DFT results

With r2SCAN+D3(BJ)+SOC, we obtain for C15 Laves phase TaV₂ (+1% strain applied along the [001] axis) a cell volume per atom of 15 Å^3/atom. In the lab, unstrained TaV2 (Fd-3m) shows a volume of 15.29 Å³/atom (diffraction).
Calculations on HfZrTi2S8 (space group Pm) with PBEsol+U yield an electron effective mass of 0.45 m_e.
With r²SCAN, we obtain for AlVAs2Br2 (space group I-4m2) (remark: doubtful) a near-Fermi-level density of states (DOS, window half-width ≈ 0.2 eV) of 0.934 states/eV per atom.
Calculations on Ga₂AlP₃ (space group Cmc2₁, No. 36) (+2.4% equibiaxial strain in (100)) with PBEsol yield an electron effective mass of 0.34 m_e.
With PW91, we obtain for TiSi₂O₆ (space group C2, No. 5) (-0.75% equibiaxial strain in (001)) a computed smallest direct gap of 4.196 eV.
Calculations on CrMoN₂ (space group P3̄m1, No. 164) (+3% biaxial strain in (0001), no Poisson relaxation) with PBE (remark: doubtful) yield a near-Fermi-level density of states (DOS, window half-width ≈ 0.2 eV) of 0.749 states/eV per atom, an average Fermi velocity of 3.973 10⁵ m/s, an elastic strain energy of 36.17 meV per atom and an average in-plane stress (σxx + σyy)/2 (tensile > 0) of 19.68 GPa.
Calculations on antiperovskite Ca₃SbN (-2% strain applied along the [110] axis) with PBE yield a computed VBM–CBM gap of 0.3 eV.
With HSEsol, we obtain for ordered Na₀.₇₅Li₀.₂₅AlO₂ (space group C2, No. 5) a computed smallest direct gap of 5.488 eV.
Calculations on ordered Mg₀.₈₇₅Zn₀.₁₂₅O (space group P2/m, No. 10) (under 3 GPa) with PBE yield an electron effective mass of 0.35 m_e.
With LDA, we obtain for a sheet of HfSSe (-1.6% uniaxial strain along a shortest lattice vector) (remark: without LO-TO splitting) a highest optical phonon frequency at Γ of 317 cm⁻¹.
With PBE, we obtain for Co2NiSi6 (space group P-3m1) (-1.5% biaxial strain in the (0001) plane, other dimensions held) a near-Fermi-level density of states (DOS, window half-width ≈ 0.2 eV) of 0.210 states/eV per atom.
Calculations on HfZrNbTe6 (space group P3m1) with PBE+D3(BJ) yield a density of 7.701 g/cm3, a nearest-neighbor distance averaged over all atoms of 2.847 Å, a lattice parameter along the a axis of 3.780 Å, a unit-cell parameter c of 19.66 Å and a ⟨dNN⟩ (Te site, 3-fold coordination) of 2.847 Å.